First-principles data

1. beta-LiAl (space group Fd-3m): GGA-PBEsol ρ(300 K) 35.2 uOhm cm [expt.: resistivity 27 μΩ cm (295 K)]
2. inverse perovskite InLu₃N: GGA-PBEsol ρ(300 K) 21.1 uOhm cm
3. Ag₃Pd₂Sr (space group Cmmm): GGA-PBEsol ρ(300 K) 7.4 uOhm cm
4. Ba2Al2GeSi (space group Imm2): GGA-PBEsol ρ(300 K) 95.8 uOhm cm
5. ThB₆ (space group Pm3̄m): GGA-PBEsol ρ(300 K) 5.8 uOhm cm
6. LaRuSiH (space group P4/nmm): GGA-PBEsol ρ(300 K) 48.6 uOhm cm
7. Ti2AlN (space group P63/mmc): GGA-PBEsol ρ(300 K) 18.1 uOhm cm [expt.: resistivity 25 μΩ cm (ceramic)]
8. InCuPd₄Si (space group P4/mmm): GGA-PBEsol ρ(300 K) 8.1 uOhm cm
9. Al₂PdLi (space group Fm3̄m): GGA-PBEsol ρ(300 K) 5.8 uOhm cm
10. MAX-phase GaNb₂C: r2SCAN meta-GGA ρ(300 K) 23.9 uOhm cm
11. C15 Rh₂Lu: GGA-PBEsol ρ(300 K) 27.0 uOhm cm
12. Lu2PtZn (space group Fm-3m): GGA-PBEsol ρ(300 K) 23.2 uOhm cm
13. ordered Ti₂In₀.₅Al₀.₅C (space group P6̄m2): GGA-PBEsol ρ(300 K) 11.8 uOhm cm
14. SrIrGe2 (space group Cmcm): r2SCAN meta-GGA ρ(300 K) 38.4 uOhm cm
15. NiZr₃Hf₃Te₂ (space group P6̄2m): GGA-PBEsol ρ(300 K) 37.6 uOhm cm
16. AgPdMg (space group P4mm): r2SCAN meta-GGA ρ(300 K) 4.1 uOhm cm